At the SevenNet-l3i5 (machine-learned potential) level, VTi5ZrN7 in R3m shows a volume of 9.8 Å³ per atom.
Experimentally, SiP (Cmc21) at ambient pressure has a band gap of 1.71 eV. According to HSE, SiP in Pnnm (at 8 GPa) has a computed band gap of 0.00 eV.